Computed values

GW (G0W0 from PBEsol) run on cubic LaAlO3 (Pm-3m), +2% biaxial strain in the (111) plane finished: calculated energy gap = 4.67 eV [experiment: unstrained LaAlO3 (R-3c): band gap 5.6 eV (single crystal, optical measurement)]
DFT-PBEsol run on W₃TaSi₈ (Immm, #71) finished: ΔHf = -0.46 eV per atom